With MACE-MPA-0 (machine-learned potential), we obtain for InPdPtY in #186 an elastic constant C44 of 35.15 GPa, a Poisson's ratio (Hill) of 0.334, a longitudinal sound velocity v_l (polycrystalline) of 3.917 km s⁻¹, a speed of sound (shear waves, polycrystal) of 1.954 km s⁻¹ and a Θ_D (elastic) of 237.2 K.
With SCAN+rVV10, we obtain for L10 RhV a ΔE_f of -0.47 eV/atom.
Calculations on hcp Lu with DFT (PBEsol) yield a volume per atom of 27.5 Å³ per atom. Experimentally, it has a volume of 29.69 Å³/atom (diffraction).
With MS0, we obtain for GaIn3TeSeS2 in #6 ((1,1) superlattice) an electron effective mass of 0.36 m₀.
With r2SCAN meta-GGA, we obtain for cubic perovskite TaKO3 (remark: doubtful: two programs disagree under PBEsol) an electron effective mass of 0.42 m₀. Measurements on TaKO3 (Pm-3m) find an electron mass of 0.8 m_e (perovskite, density-of-states, Seebeck coefficient).
With PET-OMat-S (machine-learned potential), we obtain for GaNi4Sr2Ge in #11 ((2,2) superlattice) a ΔE_f of -0.37 eV/atom.
Calculations on CdSn2GeSeSTe2 in #6 ((2,2) superlattice) with rev-vdW-DF2 yield a ΔE_f of -0.33 eV/atom.
With r2SCAN meta-GGA, we obtain for ZrNiCuAl in P-3m1 a mean density of states in a window of roughly ±0.4 eV centred on E_F of 0.487 states/eV per atom.